Benchmark for La2TeO6 (P212121)

Band gap
- calculated, r²SCAN: 3.88 eV
- calculated, GGA-PBEsol: 3.12 eV
- calculated, HSE: 5.01 eV
- expt.: 4.3 eV (powder, diffuse reflectance)